DFT results

[PBEsol] Pd2SrBaAs2 (space group P-3m1, No. 164): volume = 24.1 Å³ per atom
[HSE06] Pb4Sr (space group I4/mmm, No. 139): volume = 35.8 Å³ per atom
[HSE06] TaMo5 (space group Cmmm), -1% biaxial strain in the (001) plane: volume = 15.6 Å³ per atom
[LDA] Mg2CdS3 (space group I-4m2, No. 119): volume = 22.4 Å³ per atom
[optB86b-vdW] MoNbCN (space group R3m, No. 160): volume = 10.9 Å³ per atom
[r2SCAN] MgIn2Se2Te2 (space group C2): volume = 32.6 Å³ per atom
[HSEsol] Al6PtNiRh4 (space group I4/mmm, No. 139): volume = 12.9 Å³ per atom
[HSE12s] SnSiC (space group P-3m1, No. 164): volume = 17.6 Å³ per atom
[r2SCAN] Ga2PSb (space group R3m, No. 160): volume = 24.4 Å³ per atom
[PBEsol] NbCrBa2S6 (space group Fm-3m, No. 225) (remark: not the ground state): volume = 21.3 Å³ per atom
[r2SCAN] Tl2Li3I5 (space group C2/m): volume = 34.6 Å³ per atom
[r2SCAN] Cu2InAlSe4 (space group I-42m): volume = 23.0 Å³ per atom
[PBEsol] In3AsSeS (space group C2, No. 5): volume = 22.8 Å³ per atom
[SevenNet-0 (machine-learned potential)] Ir3PtGe2Si2 (space group Amm2, No. 38): volume = 14.8 Å³ per atom
[HISS] ZnMgLa2N (space group P4/mmm, No. 123), P = 4.5 GPa: volume = 21.5 Å³ per atom
[MACE-MPA-0+D3(BJ) (machine-learned potential)] Al3In2Sb5 (space group I-4m2, No. 119), P = 1 GPa: volume = 30.5 Å³ per atom
[HSE06] TaNi2Ag (space group P4/mmm): volume = 14.4 Å³ per atom
[HSE06] Na2SnCl4F2 (space group C2/m): volume = 22.1 Å³ per atom
[r2SCAN] AlB3N4 (space group P-4m2, No. 115), (001)-plane biaxial strain: +3.6%: volume = 7.3 Å³ per atom
[AM05] RhNb3 (space group Pm-3n, No. 223): volume = 16.6 Å³ per atom [measured: volume = 16.73 Å³/atom (diffraction)]
[rev-vdW-DF2] Pd2Si3 (space group P63/mmc, No. 194), +2.4% uniaxial deformation along [0001]: volume = 16.2 Å³ per atom
[PET-OMat-S (machine-learned potential)] SnPb4S3Te2 (space group Imm2, No. 44): volume = 30.2 Å³ per atom
[PET-OMat-S+D3(BJ) (machine-learned potential)] Zn3SSe2 (space group Cmc21, No. 36): volume = 21.6 Å³ per atom
[PBEsol] SnAlO3 (space group P-31m, No. 162): volume = 13.8 Å³ per atom
[r²SCAN+SOC] Ba2Cd2Au4ZnHg (space group C222): volume = 25.0 Å³ per atom
[HSE06] Ga2CuAuTe3Se (space group Cm, No. 8): volume = 27.3 Å³ per atom
[PET-OMAD-S (machine-learned potential)] ZrCu2Cd (space group Fm-3m): volume = 15.7 Å³ per atom
[OFR2] YCo2P2 (space group I4/mmm), -2.4% biaxial strain in the (100) plane: volume = 13.1 Å³ per atom
[PET-OMat-S (machine-learned potential)] LaTiAlGe2 (space group I-4m2): volume = 20.4 Å³ per atom
[SevenNet-l3i5+D3(BJ) (machine-learned potential)] BiLuBa2O6 (space group R-3, No. 148): volume = 15.7 Å³ per atom
[r2SCAN] WAlYS6 (space group P312, No. 149): volume = 21.4 Å³ per atom
[PBEsol] Mo2WRu3Ni6 (space group C2/m): volume = 12.3 Å³ per atom